DFT results

Task: estimate the LDA result for dhcp Al (P63/mmc).
Answer: density of states within about 0.2 eV of the Fermi level 0.414 states/eV per atom

Q: What does PBE give for Sr2RuZrO6 (P4/mmm) (at 8 GPa)?
A: The density of states within about 0.2 eV of the Fermi level is 0.285 states/eV per atom, the spin polarisation near the Fermi level is -26.18 % and the largest spin moment on one atom is 1.327 μB.

Q: What does PBE give for Pt2Si (I4/mmm)?
A: The density of states within about 0.2 eV of the Fermi level is 0.253 states/eV per atom, the mean Fermi velocity is 10.44 10⁵ m/s, the Drude plasma energy (mean over directions) is 7.058 eV, the Drude plasma energy (in the basal plane) is 5.918 eV, the Drude plasma energy (along c) is 8.909 eV and the resistivity times mean free path, ρλ (mean over directions) is 11.24 10⁻¹⁶ Ω m².

Q: What does PBE+U give for BaPbGe2O6 (P4/mmm) (remark: doubtful)?
A: The density of states within about 0.2 eV of the Fermi level is 0.032 states/eV per atom.

Task: estimate the r²SCAN result for CoPtNiSi6 (P3m1).
Answer: density of states within about 0.2 eV of the Fermi level 0.155 states/eV per atom

Task: estimate the r²SCAN result for B2 AgCd.
Answer: density of states within about 0.2 eV of the Fermi level 0.245 states/eV per atom and mean Fermi velocity 15.10 10⁵ m/s

Q: What does PBE+D3(BJ) give for SbGaSe2Te (Cm, No. 8)?
A: The density of states within about 0.2 eV of the Fermi level is 0.180 states/eV per atom.

Q: What does PBEsol give for Bi3As5 (R3m, No. 160) (remark: doubtful)?
A: The density of states within about 0.2 eV of the Fermi level is 0.087 states/eV per atom.

Task: estimate the PBE result for PdAu (R-3m, No. 166) (+2.4% (0001) biaxial strain).
Answer: density of states within about 0.2 eV of the Fermi level 0.670 states/eV per atom, mean Fermi velocity 4.730 10⁵ m/s and mean in-plane stress, positive in tension 4.460 GPa

Task: estimate the PBE result for ScAs (Fm-3m, No. 225) (at the lattice parameters of ScS).
Answer: density of states within about 0.2 eV of the Fermi level 0.134 states/eV per atom, Drude plasma energy (mean over directions) 3.610 eV and resistivity times mean free path, ρλ (mean over directions) 30.51 10⁻¹⁶ Ω m²

Q: What does PBEsol give for Ba2BiTaO6 (P4/mmm, No. 123)?
A: The density of states within about 0.2 eV of the Fermi level is 0.095 states/eV per atom.

Q: What does PBE give for fcc Ni (under 3 GPa pressure)?
A: The density of states within about 0.2 eV of the Fermi level is 1.666 states/eV per atom, the mean Fermi velocity is 2.796 10⁵ m/s, the spin polarisation near the Fermi level is -79.33 %, the largest spin moment on one atom is 0.622 μB, the Drude plasma energy (mean over directions) is 7.025 eV and the resistivity times mean free path, ρλ (mean over directions) is 4.130 10⁻¹⁶ Ω m².
Experimentally, Ni (Fm-3m) has a product of resistivity and mean free path of 18.3 10⁻¹⁶ Ω m² (film, 295 K, by Fuchs' model, Fuchs-Sondheimer fit of resistivity against thickness). Experimentally, Ni (Fm-3m) at ambient pressure has an ordered moment of 0.62 μB (for Ni, neutron scattering) and a plasma energy of 4.88 eV (Drude fit by eye to infrared optical constants).